Simulation summary

La2ZnHfO6 (Fm-3m)
functional: MACE-MPA-0 (machine-learned potential)
formation enthalpy: -3.0 eV/atom

Ti₈CN₃ (P2/m, #10), external pressure of 12 GPa
functional: r2SCAN
volume per atom: 12 Å³ per atom

Ge, freestanding sheet
functional: HSEsol
calculated energy gap: 0.0 eV

ScBN₂ (P4/mmm, #123), external pressure of 6 GPa
functional: PBE
stiffness matrix element C13: 145.3 GPa
stiffness matrix element C33: 381.1 GPa
stiffness matrix element C44: 111.1 GPa

Ca3Co8Sb4 (Fm-3m)
functional: PBE
magnetic moment per atom: 0.5 μB per atom

PbCuTe2 (P4/mmm)
functional: MACE-MPA-0 (machine-learned potential)
formation enthalpy: 0.0 eV/atom

Y₄PSe₃ (Pm3̄m, #221), in the Y₄PS₃ lattice
functional: WC
remark: doubtful
density of states within about 0.2 eV of the Fermi energy: 0.361 states/eV per atom

MoWSe₄ (P6̄m2, #187), (0001)-plane biaxial strain: +3%
functional: PBE+D3(BJ)
strain along the (0001) plane normal: -1.137 %

NbTaO₅ (Pm, #6), external pressure of 3 GPa
functional: HSE06@PBE
calculated energy gap: 3.7 eV

AlTlLi₂ (Fm3̄m, #225)
functional: PBE
remark: without LO-TO splitting
top zone-centre optical mode: 311 cm-1

wurtzite SiGe (P63mc), -2.25% uniaxial strain along [1-100]
functional: PET-MAD-S 1.6 (machine-learned potential)
E_strain: 4.601 meV/atom
uniaxial stress (tension positive): -3.031 GPa

CdHgSTe (P4/mmm), at 1.5 GPa
functional: RPBE
volume per atom: 25 Å³ per atom

WV₃Si₈ (Immm, #71)
functional: MACE-MPA-0 (machine-learned potential)
formation enthalpy: -0.4 eV/atom

Al2PSb (P-4m2)
functional: LDA
remark: without LO-TO splitting
top zone-centre optical mode: 391 cm-1

Sr2TiBiO6 (P4/mmm)
functional: SevenNet-0 (machine-learned potential)
modulus of rigidity (Hill average): 68.89 GPa
Hill Young's modulus E_H: 177.0 GPa
stiffness matrix element C11: 226.0 GPa
stiffness matrix element C12: 105.8 GPa
stiffness matrix element C13: 76.04 GPa
stiffness matrix element C33: 264.3 GPa

SnCdLi₂ (P6̄m2, #187)
functional: SCAN
density of states within about 0.2 eV of the Fermi energy: 0.451 states/eV per atom
average Fermi velocity: 9.277 10⁵ m/s

WTiO4 (Cmmm)
functional: TPSS
remark: doubtful: it includes the strain energy of another functional's geometry
formation enthalpy: -2.4 eV/atom

gamma-GaSe (R3m, #160)
functional: vdW-DF
volume per atom: 28 Å³ per atom
measured: GaSe (P63/mmc): volume = 24.24 Å³/atom (diffraction)

Ge3Si3N8 (Imm2), +1.5% biaxial strain in the (001) plane
functional: LDA
remark: without LO-TO splitting
top zone-centre optical mode: 900 cm-1

AlPtW₆ (P4̄m2, #115)
functional: vdW-DF-C09
density of states within about 0.4 eV of the Fermi energy: 0.647 states/eV per atom

rock-salt KCl (Fm-3m), at 8 GPa
functional: optB88-vdW
remark: without LO-TO splitting
top zone-centre optical mode: 234 cm-1
measured: KCl (Fm-3m) at ambient pressure: highest zone-centre phonon = 145.4 cm⁻¹

CdAu (Pm3̄m, #221), in the AuZn lattice
functional: PBEsol
density of states within about 0.2 eV of the Fermi energy: 0.219 states/eV per atom

Al₂YLuO₆ (Fm3̄m, #225)
functional: MACE-MPA-0 (machine-learned potential)
volume per atom: 10 Å³ per atom

double perovskite YNaCs₂Cl₆
functional: PBEsol
remark: doubtful
hole effective mass (harmonic mean over directions): 1.754 m₀

Bi₂Ag₃SbO₆ (P3̄m1, #164)
functional: SevenNet-l3i5 (machine-learned potential)
formation enthalpy: -0.6 eV/atom

Cu2PI (P-6m2), at 6 GPa
functional: PBE+D3(BJ)
a: 3.973 angstrom
length of lattice vector c: 17.53 angstrom
density ρ: 5.924 g/cm³
mean NN distance: 2.348 angstrom
shortest Cu–neighbor distance in the first coordination shell: 2.253 angstrom
d_max from Cu to its first coordination shell: 2.578 angstrom

simple cubic Sn
functional: PBE
density of states within about 0.4 eV of the Fermi energy: 0.578 states/eV per atom
largest normal-mode wavenumber at the simulation cell's Brillouin-zone center: 109.5 cm-1

Ni₄PtRuSi₆ (I4̄2m, #121)
functional: r2SCAN
density of states within about 0.4 eV of the Fermi energy: 0.451 states/eV per atom

Zn₃V (Pm3̄m, #221), biaxially strained by -4.5% in the (001) plane, cell otherwise fixed
functional: PBE
mean NN distance: 2.582 angstrom
shortest V–neighbor distance in the first coordination shell: 2.582 angstrom
d_max from V to its first coordination shell: 2.644 angstrom

TiN
functional: SCAN
remark: doubtful
average Fermi velocity: 7.353 10⁵ m/s

In3AlO6 (R3), +0.8% biaxial strain in the (0001) plane
functional: HSE06@PBE
calculated E_g^dir: 3.070 eV

HfMg₂SiO₆ (R3, #146)
functional: PBE
density ρ: 5.676 g/cm³
mean NN distance: 1.896 angstrom
a: 5.102 angstrom
length of lattice vector c: 13.68 angstrom
average nearest-neighbor distance at the 6-coordinate Hf site: 2.103 angstrom